Computed values

HSE gives orthorhombic Sr2NiAu3Zn4 [#38] a mean atomic volume of 20.9 Å3/atom.

AM05 gives NaCd2AlS4 [I-42m] a hole effective mass (harmonic mean over directions) of 0.848 mₑ.

r²SCAN predicts that monoclinic Sc4Pb3Ge [#8] has an avg. distance from Pb to its 9 NNs of 3.061 Å and an avg. distance from Ge to its 9 NNs of 3.027 Å.

GGA-PBEsol predicts that B3 AlAs ((111) biaxial strain, ε = -2%) (remark: without LO-TO splitting) has a highest optical phonon frequency at Γ of 367 cm⁻¹. As measured, unstrained AlAs (zinc blende, F-43m) has a highest zone-centre phonon of 363 cm⁻¹ (Raman).

HSE predicts that YCu2Ag2Zn2 [Imm2] has a density of states N(E) averaged over approximately EF ± 0.4 eV of 0.374 states/eV per atom, a highest Γ-point phonon frequency of the simulation cell of 228.3 cm⁻¹ and an alloy formation enthalpy from the I4/mmm parent compounds YCu4Zn2 and YAg4Zn2 of 22.33 meV atom⁻¹.

GGA-PBEsol predicts that tetragonal HfTiNbPd [#99] has a bulk resistivity × MFP, basal plane of 8.379 10⁻¹⁶ Ω m², an isotropic Poisson ratio (VRH) of 0.344, a longitudinal acoustic velocity (polycrystalline average) of 4.692 km s⁻¹, a polycrystalline transverse sound velocity of 2.289 km s⁻¹ and an elastic-constant Debye temperature TD of 296.8 K.

HSE gives Pb3S2Se [P4/mmm] an electron effective mass m* of 0.17 mₑ.

GGA-PBEsol gives monoclinic La6As2SbBi3 [#12] (pressurized to 3 GPa) a calculated Eg of 0.00 eV.

PET-OMAD-S (machine-learned potential) gives orthorhombic SnSi9 [#44] a Hill-averaged shear modulus GH of 43.03 GPa, a VRH Young's modulus of 109.6 GPa, a highest Γ-point phonon frequency of the simulation cell of 492.4 cm⁻¹, an isotropic Poisson ratio (VRH) of 0.273, a Vickers hardness (empirical model) of 6.497 GPa and a longitudinal acoustic velocity (polycrystalline average) of 6.886 km s⁻¹.

LDA predicts that monoclinic Pd2AuCu2 [#12] (remark: doubtful: it includes the strain energy of another functional's geometry) has a ΔHf of -0.08 eV atom⁻¹.

HSE predicts that tetragonal Ca3Zn2Ga [#123] ((100) biaxial strain, ε = -0.5%) (remark: without LO-TO splitting) has a highest optical phonon frequency at Γ of 185 cm⁻¹.

MACE-MPA-0 (machine-learned potential) predicts that orthorhombic SrCdCu4O6 [#25] ((001) biaxial strain, ε = +3.6%) (remark: without LO-TO splitting) has a highest optical phonon frequency at Γ of 531 cm⁻¹.

PET-MAD-S 1.6 (machine-learned potential) predicts that rhombohedral In2Al5P7 [#160] has a ΔHf of -0.61 eV atom⁻¹.

optB88-vdW gives triclinic TiGeSn2S4Se4 [#1] (remark: doubtful: it includes the strain energy of another functional's geometry) an alloy formation enthalpy from the Cm parent compounds GeSnS2Se2 and TiSnS2Se2 of 4.035 meV atom⁻¹.

r²SCAN predicts that Cd2PbS2Se [P1] has a softest optical mode frequency at q = 0 (negative if unstable) of 32.24 cm⁻¹.

GGA-PBEsol gives orthorhombic Ta2W3C5 [#38] a softest optical mode frequency at q = 0 (negative if unstable) of 128.9 cm⁻¹, an EPC constant λ of 0.529 and an electronic MFP λe (T = 300 K) of 4.511 nm.

GGA-PBEsol gives cubic K2HfTeO6 [#225] an isotropic Poisson ratio (VRH) of 0.220, a longitudinal acoustic velocity (polycrystalline average) of 7.172 km s⁻¹, a polycrystalline transverse sound velocity of 4.295 km s⁻¹ and an elastic-constant Debye temperature TD of 604.3 K.

r2SCAN+D3(BJ) gives trigonal Lu2O2Se [#164] a mean electronic dielectric constant ε∞ of 5.253, a n∞ (orientational average) of 2.292 and a double refraction (ne − no) of -0.007.

GGA-PBEsol predicts that L12 TiAl3 [Pm-3m] has a softest optical mode frequency at q = 0 (negative if unstable) of 262.2 cm⁻¹.

r²SCAN gives tetragonal Li2Ca2AsP [#115] a ΔHf of -1.13 eV atom⁻¹.

WC gives Sr2AsBr [R-3m] (+2.4% biaxial strain in the (0001) plane) an elastic strain energy of 6.957 meV atom⁻¹ and a half-trace of the in-plane stress tensor (compression negative) of 1.399 GPa.

HSE gives hexagonal close-packed Rh (pressurized to 4 GPa) a calculated Eg of 0.00 eV. In experiments on Rh (phase not stated) at ambient pressure, the band gap is 0 eV (a metal, no gap).

r²SCAN predicts that chalcopyrite AuInTe2 (at the lattice parameters of AgInTe2) (remark: without LO-TO splitting) has a highest optical phonon frequency at Γ of 157 cm⁻¹.

GGA-PBEsol predicts that tetragonal Cr3MnIn2 [#99] (remark: doubtful) has a density of states N(E) averaged over approximately EF ± 0.2 eV of 0.929 states/eV per atom, a spin polarization near the Fermi level of 3.07 %, a Hill-averaged shear modulus GH of 70.26 GPa, a VRH Young's modulus of 171.4 GPa, a C11 of 179.9 GPa and a C12 of 56.33 GPa.

r²SCAN gives hexagonal NiSn [#194] (-0.75% uniaxial deformation along [0001]) (remark: without LO-TO splitting) a highest optical phonon frequency at Γ of 264 cm⁻¹.

PET-OMat-S+D3(BJ) (machine-learned potential) gives monoclinic Al8P3As4Sb [#6] a mean atomic volume of 22.5 Å3/atom.

sX-LDA gives trigonal Cs2RbI3 [#164] (at the lattice parameters of Cs2RbBr3) a calculated Eg of 4.63 eV.

GGA-PBEsol gives Al5N2P2As [R3m] (-2% uniaxial strain along [1-100]) a softest optical mode frequency at q = 0 (negative if unstable) of 47.82 cm⁻¹.

GGA-PBEsol gives hexagonal YZrCu2Ga2 [#187] a ΔHf of -0.53 eV atom⁻¹.

GGA-PBEsol gives monoclinic RhCu2Ag2 [#12] a ΔHf of 0.17 eV atom⁻¹.

GGA-PBEsol predicts that monoclinic Ga5P3As2 [#5] (remark: doubtful) has a mean electronic dielectric constant ε∞ of 11.74 and a n∞ (orientational average) of 3.426.

GGA-PBEsol gives trigonal Ir2CoAl3 [#164] a ΔHf of -0.82 eV atom⁻¹.